DFT results

PET-MAD-S 1.6 (machine-learned potential) gives Zr4RhCu [Cmmm, #65] a volume of 19.3 Å³ per atom.
PET-OMat-S (machine-learned potential) gives Mg2TaO3 [P-3m1] a volume of 10.0 Å³ per atom.
Measurements on unstrained Ni2Si (Pnma) find a volume of 10.87 Å³/atom (diffraction). PET-MAD-S 1.6 (machine-learned potential) gives Ni2Si [Pnma] (-1.5% biaxial strain in the (100) plane) a volume of 10.4 Å³ per atom.
PET-OMat-S (machine-learned potential) predicts that TiHfCN [R3m, #160] has a volume of 11.1 Å³ per atom.
LDA gives SnGeSeTe [Pm] (-3% biaxial strain in the (001) plane) (remark: doubtful: this method may have relaxed the cell to another structure than the given one) a volume of 25.7 Å³ per atom.
As measured, PdS2 (Pbca) has a volume of 18.99 Å³/atom (diffraction). r2SCAN gives PdS2 [Pnnm] a volume of 17.8 Å³ per atom.
HSE12s gives Fe2BC3 [Fmm2] (remark: doubtful: it relaxed to a cell whose proportions differ from the given one's by over 8%) a volume of 8.7 Å³ per atom.
As measured, LaFeO3 (Pnma) has a volume of 12.11 Å³/atom (diffraction). HSE12 gives LaFeO3 [Imma, #74] a volume of 12.0 Å³ per atom.
rev-vdW-DF2 predicts that Ge2S2TeSe [Pmc21] has a volume of 22.9 Å³ per atom.
PBEsol gives V5CrMn6 [Immm] a volume of 11.4 Å³ per atom.
r2SCAN gives LuAgPb [P63mc] a volume of 24.0 Å³ per atom.
SevenNet-l3i5+D3(BJ) (machine-learned potential) predicts that SrSc2O4 [Ama2, #40] has a volume of 16.9 Å³ per atom.
MACE-MPA-0 (machine-learned potential) predicts that Ta2RhPt [Cmmm, #65] has a volume of 16.2 Å³ per atom.
PBEsol predicts that VNiAs [Pnma] (+3% uniaxial strain along [100]) has a volume of 12.7 Å³ per atom.
GFN1-xTB (tight binding) predicts that Pb6SSe4Te [P3m1] has a volume of 26.4 Å³ per atom.
MACE-MPA-0 (machine-learned potential) predicts that ZrPt7 [Fm-3m, #225] (-3% uniaxial strain parallel to [111]) has a volume of 16.1 Å³ per atom.
rev-vdW-DF2 predicts that AlBN2 [Pmm2, #25] (at p = 6 GPa) has a volume of 9.6 Å³ per atom.
PBEsol predicts that InAlPSb [P-4m2, #115] has a volume of 27.0 Å³ per atom.
optPBE-vdW gives MgRuCuZn [Pmmm, #47] a volume of 14.3 Å³ per atom.
PBEsol gives TiInF6 [R-3m, #166] (remark: doubtful) a volume of 12.3 Å³ per atom.
HSE06 predicts that La2Zn5Al3 [P-4m2, #115] has a volume of 20.3 Å³ per atom.
PET-OMAD-S (machine-learned potential) gives Hf2Zn3Si [Fmmm, #69] a volume of 15.8 Å³ per atom.
MACE-MPA-0 (machine-learned potential) gives PbMgSn2Te4 [Cmmm] a volume of 31.9 Å³ per atom.
r2SCAN predicts that MgHg2ZnTe4 [I-4, #82] has a volume of 33.1 Å³ per atom.
PET-OMat-S (machine-learned potential) gives Cs2CdAsH [P21/m] a volume of 36.2 Å³ per atom.
Experiment gives AgBiS2 (P-3m1) a volume of 22.79 Å³/atom (diffraction). r2SCAN predicts that AgBiS2 [P4mm, #99] has a volume of 23.3 Å³ per atom.
Experimentally, C2H18CdN2O12S2 (P-1) at ambient pressure has a volume of 9.09 Å³/atom (293 K, diffraction). rVV10 predicts that C2H18CdN2O12S2 [P-1, #2] (at p = 0.5 GPa) has a volume of 8.9 Å³ per atom.
SevenNet-0 (machine-learned potential) gives LaPtSi2 [Cmcm, #63] a volume of 19.6 Å³ per atom.
rev-vdW-DF2 gives MnGeTe3 [R-3, #148] (AFM, alternating (10-10) planes) a volume of 27.2 Å³ per atom.
MACE-MPA-0+D3(BJ) (machine-learned potential) predicts that PNO2F6 [C2/m] (+2% biaxial strain in the (001) plane) has a volume of 13.4 Å³ per atom.
HSE06 predicts that Ti3VC2P2 [P-3m1] (+1.2% uniaxial strain along [0001]) has a volume of 12.0 Å³ per atom.
r2SCAN predicts that Pd2CuGa [P4/mmm, #123] ((001) plane strained biaxially by +1.6%) has a volume of 13.9 Å³ per atom.